Simulation summary

| Crystal | Space group | System | Functional | Longitudinal speed of sound in a polycrystal [km/s] | Transverse speed of sound in a polycrystal [km/s] | Elastic Debye temperature [K] | experiment |
|---|---|---|---|---|---|---|---|
| In1 P1 | - | +1% uniaxial strain along [111] | DFT-PBEsol | 4.776 | 2.606 | 294.1 | unstrained In1 P1 (F-43m): transverse speed of sound = 3.1 km/s; unstrained In1 P1 (zincblende, F-43m): longitudinal speed of sound = 5.13 km/s (300 K), Debye temperature = 321 K (0 K) |
| zinc-blende GaAs | F-43m | -3% biaxial strain in the (001) plane | DFT-PBEsol | 5.039 | 2.815 | 333.3 | unstrained GaAs (F-43m): longitudinal speed of sound = 5.24 km/s, transverse speed of sound = 3.35 km/s (300 K), Debye temperature = 345 K |
| zinc-blende BP | - | at 20 GPa | PET-OMAD-S (machine-learned potential) | 11.44 | 6.676 | 1009 | BP (F-43m) at ambient pressure: Debye temperature = 985 K |
| B2 RhAl | #221 | - | DFT-PBE | 6.306 | 3.377 | 471.1 | - |
| A15 Zr3Au | - | - | PET-OMAD-S (machine-learned potential) | 4.533 | 2.500 | 304.6 | - |
| C2 Ca1 O6 Zn1 | #148 | - | DFT-PBEsol | 6.682 | 3.393 | 514.1 | - |
| WMoSi4 | Cmmm | - | DFT-PBEsol | 7.730 | 4.898 | 676.8 | - |
| Al2 Ga1 P1 Sb2 | #8 | - | DFT-PBEsol | 5.023 | 2.833 | 317.5 | - |
| zinc-blende AgI | - | - | PET-OMAD-S (machine-learned potential) | 2.582 | 0.902 | 94.48 | longitudinal speed of sound = 2.28 km/s (B3, polycrystal), transverse speed of sound = 0.86 km/s (B3, polycrystal), Debye temperature = 134 K (zincblende) |
| Ge1 Pt1 Zr1 | #216 | - | PET-OMAD-S (machine-learned potential) | 4.688 | 2.383 | 296.9 | - |
| CsCl-type CoAl | - | - | PET-OMAD-S (machine-learned potential) | 7.237 | 4.244 | 625.3 | Debye temperature = 630 K (calorimetric, adiabatic low-temperature calorimetry) |
| CsCl-type YCu | - | - | MACE-MPA-0 (machine-learned potential) | 4.443 | 2.413 | 288.9 | YCu (Pnma): Debye temperature = 260 K (calorimetric, calorimetry 2-80 K) |
| CsCl-type IrAl | - | - | DFT-PBEsol | 5.278 | 2.692 | 378.5 | - |
| rock-salt PbSe | Fm-3m | at 6 GPa | DFT-PBE | 3.624 | 1.930 | 213.8 | PbSe (Fm-3m) at ambient pressure: longitudinal speed of sound = 3200 m/s (300 K, ultrasonic pulse-echo), transverse speed of sound = 1750 m/s (300 K, ultrasonic pulse-echo), Debye temperature = 138 K (200 K, calorimetric) |
| half-Heusler LiInSi | - | - | DFT-PBEsol | 5.206 | 3.233 | 392.0 | - |
| Br3 Cl1 Cu4 | #215 | - | DFT-PBE | 3.490 | 1.562 | 185.7 | - |
| alpha-CsCl | #221 | - | DFT-PBEsol | 2.814 | 1.613 | 165.5 | longitudinal speed of sound = 2.839 km/s (CsCl structure, polycrystal, derived from elastic constants and density, VRH average), transverse speed of sound = 1.585 km/s (CsCl structure, polycrystal, derived from elastic constants and density, VRH average), Debye temperature = 175 K (from measurements near half the Debye temperature) |
| AlH3 | R-3c | +2% biaxial strain in the (10-10) plane | DFT-PBEsol | 7.923 | 5.524 | 887.2 | - |
| pyrite-type RhTe2 | - | - | PET-OMAD-S (machine-learned potential) | 4.367 | 2.292 | 270.9 | - |
| zinc-blende HgTe | - | at 2 GPa | DFT-PBEsol | 2.926 | 1.261 | 131.8 | HgTe (F-43m) at ambient pressure: longitudinal speed of sound = 2.76 km/s (298 K); HgTe (zincblende, F-43m) at ambient pressure: Debye temperature = 143 K (T → 0 limit, from elastic constants, ultrasonic pulse superposition) |
| antiperovskite Ni3CdN | - | - | PET-OMat-S (machine-learned potential) | 5.538 | 2.717 | 403.3 | - |
| Ge2 Pt1 W1 | #225 | - | PET-MAD-S 1.6 (machine-learned potential) | 4.570 | 2.206 | 299.1 | - |
| Na2LiY3S6 | C2/m | - | DFT-PBEsol | 5.253 | 3.094 | 368.1 | - |
| Cu1 Ge1 Li2 | #216 | - | PET-OMAD-S (machine-learned potential) | 4.913 | 2.861 | 405.2 | - |
| rock-salt HfC | - | - | PET-OMAD-S (machine-learned potential) | 5.841 | 3.520 | 502.7 | Debye temperature = 549 K (calorimetric, per gram-atom basis, average or preferred value, low-temperature heat capacity) |
| B2 ScAg | - | - | PET-MAD-S 1.6 (machine-learned potential) | 4.454 | 2.380 | 291.4 | - |
| SrSb | P-62m | - | DFT-PBEsol | 3.592 | 2.050 | 205.5 | - |
| rock-salt NaI | - | - | DFT (LDA) | 2.945 | 1.627 | 172.4 | longitudinal speed of sound = 2.731 km/s (NaCl structure, polycrystal, derived from elastic constants and density, VRH average), transverse speed of sound = 1.518 km/s (NaCl structure, polycrystal, derived from elastic constants and density, VRH average), Debye temperature = 164 K (calorimetric, near 0 K, from T^3 law) |
| CdO | Fm-3m | - | DFT-PBE | 4.944 | 2.409 | 338.4 | Debye temperature = 255 K (NaCl structure, diffraction, divalent-ion scattering factors, X-ray Debye-Waller factors) |
| zinc-blende BeSe | F-43m | - | PET-OMAD-S (machine-learned potential) | 5.772 | 3.442 | 442.1 | - |
| C15 LaNi2 | Fd-3m | - | PET-OMAD-S (machine-learned potential) | 4.057 | 1.766 | 236.8 | - |
| Al1 B1 N2 | #156 | +1.2% biaxial strain in the (10-10) plane | DFT-PBEsol | 11.32 | 6.485 | 1057 | - |